| formula | space group | case | functional | remark | result | observed |
|---|---|---|---|---|---|---|
| B6Sb | R-3m, rhombohedral | - | PBEsol | without LO-TO splitting | ω_max(Γ) 981 cm-1 | - |
| Li2TaSbO6 | R3 | +3% shear strain between [0001] and [11-20] | PBEsol | without LO-TO splitting | ω_max(Γ) 848 cm-1 | - |
| elpasolite Cs2AgBiBr6 | - | ε_biax = -1.6% in the (001) plane | PBEsol | - | volume per atom 34.3 Å^3/atom | - |
| Si4GeSn3 | P2, monoclinic | - | r2SCAN | - | enthalpy of formation 0.14 eV per atom | - |
| ScIn2BN4 | P3m1, trigonal | - | r²SCAN+SOC | - | volume per atom 13.1 Å^3/atom | - |
| CoNiGeSi | P21 | +2% biaxial strain in the (001) plane | r2SCAN | - | electronic density of states near the Fermi level (within about 0.2 eV) 0.477 states/eV per atom | - |
| LaSnPt2 | P4/mmm, tetragonal | - | r2SCAN | - | second-order elastic constant C33 146.6 GPa; second-order elastic constant C44 13.96 GPa; ν_H 0.409; longitudinal acoustic velocity (polycrystalline average) 3.361 km s⁻¹; shear sound speed (polycrystalline) 1.317 km s⁻¹; Θ_D (elastic) 159.9 K | - |
| rock-salt PbSe | Fm-3m, cubic | - | PBE | - | volume per atom 30.1 Å^3/atom | volume 28.71 Å³/atom (diffraction) |
| CsCl-type KI | - | - | r2SCAN | - | second-order elastic constant C44 3.87 GPa; ν_H 0.291 | KI (Fm-3m): Poisson's ratio 0.265 (298.15 K) |
| YVAs2 | P4/mmm, tetragonal | ε_biax = +1.5% in the (001) plane | PBEsol | - | magnetization M 0.00 μ_B/atom | - |
| Ba2AlNbO6 | Fm-3m | - | PBE | - | enthalpy of formation -2.93 eV per atom | - |
| Bi4O4TeSe | Cmmm | - | r2SCAN | - | theoretical min. direct gap 1.311 eV | - |
| Sn2Ge3 | Cm, monoclinic | ε_biax = +2.25% in the (001) plane, all other strains zero | LDA | - | electronic density of states near the Fermi level (within about 0.2 eV) 0.082 states/eV per atom | - |
| TaNb2C3 | Immm, orthorhombic | - | PBEsol | - | electronic density of states near the Fermi level (within about 0.2 eV) 0.322 states/eV per atom | - |
| KSc2AgO4 | C2/m, monoclinic | [100] axis strained uniaxially by -1.5% | PBEsol | - | a-axis length 12.27 Å; b-axis length 3.191 Å; unit-cell parameter c 5.541 Å; D_calc 4.796 g/cm³; average nearest-neighbor distance 2.149 Å; smallest first-neighbour distance of silver 2.308 Å | - |
| ZnS | P63/mmc | - | PBEsol | - | D_calc 5.047 g/cm³; average nearest-neighbor distance 2.521 Å; a-axis length 3.567 Å; unit-cell parameter c 5.818 Å; shortest Zn nearest-neighbor distance 2.521 Å | ZnS (phase not stated): density 4.09 g/cm³ (300 K) |